Simulation summary

compound; space group; case; experiment; functional; remark; result
Mo1 Nb1 S2 Se2; P3m1, No. 156; -; -; LAK; doubtful; D(E) averaged from about 0.4 eV below to about 0.4 eV above EF 0.365 states/eV per atom
S4 Ta1 W1; -; two-dimensional (2D) nanosheet; -; PBEsol; doubtful: it includes the strain energy of another functional's geometry; mixing energy relative to isostructural TaS₂ and WS₂ sheets 13.82 meV atom⁻¹
ordered Zn₀.₅Cd₀.₅O(110) surface; P4/mmm, No. 123; 6.8 Å thick; -; r2SCAN+D4; -; E_surf 0.77 J m-2
TaWSe4; C2/m; -; -; rVV10; doubtful: it includes the strain energy of another functional's geometry; formation energy from the elements -0.55 eV atom⁻¹
wurtzite GaSb; P63mc; -; GaSb (P63mc): band gap = 0.84 eV (nanostructure, monochromated valence EELS onset); HSE06; -; calculated VBM–CBM gap 0.74 eV
Se4 Sn1 Zr1; P2/m, No. 10; two-dimensional (2D) nanosheet, N = 2 layers; -; PBE+D3(BJ); -; "average nearest-neighbour interatomic distance 2.694 Å; out-of-plane distance between the outermost atoms 9.312 Å; average layer-to-layer distance 6.098 Å"
Mg4ZnO5; Immm; N substituting for O (site 1 of 3), 1 in 25; -; HSE06; -; "calculated max. energy gap near EF 3.175 eV; calculated HOMO-LUMO energy gap ΔEHL 1.582 eV; net spin magnetization integrated over the cell 1 μB; highest spin moment of any atom 0.521 μB"
Hf1 O2(001) surface; Pbca, No. 61; 5.0 Å thick; -; PBEsol; -; E_surf 1.70 J m-2
rutile-type ZrO₂(100) surface; -; 7.4 Å thick; ZrO2 (phase not stated): electron affinity = 2.4 eV; HSE06@PBE; -; CBM depth below vacuum 3.21 eV
LaPt2GeSi; P4/nmm; (100) surface, 8.7 Å film; -; PBEsol; -; D(E) averaged from about 0.2 eV below to about 0.2 eV above EF 0.377 states/eV per atom
ordered Si₀.₅Ge₀.₅(010) surface; Pmm2, No. 25; slab thickness 13.9 Å, H-passivated; -; PBE; -; ionisation energy 4.50 eV
ordered In₀.₅Al₀.₅P₀.₅Sb₀.₅; P3m1, No. 156; -; -; PBE; -; V/N 28.2 A^3/atom
ordered Al₀.₂₅In₀.₂₅Ga₀.₅Sb; Cm, No. 8; -; -; PBE+D3(BJ); -; V/N 30.7 A^3/atom
N3 Nb1 Ti2(001) surface; I4/mmm, No. 139; 6.4 Å thick; -; LDA; -; D(E) averaged from about 0.2 eV below to about 0.2 eV above EF 0.370 states/eV per atom
C1 N1 Nb1 Ta1; P6̄, No. 174; -; -; PBEsol; -; "D(E) averaged from about 0.4 eV below to about 0.4 eV above EF 0.405 states/eV per atom; VRH shear modulus G 140.8 GPa; VRH Young's modulus 363.8 GPa; elastic stiffness coefficient c11 445.9 GPa; elastic stiffness coefficient c12 231.2 GPa; elastic stiffness coefficient c13 163.4 GPa"
Pb2TeSe; Pmc21; (110) surface, 9.6 Å film; -; LDA; -; ionisation energy 4.77 eV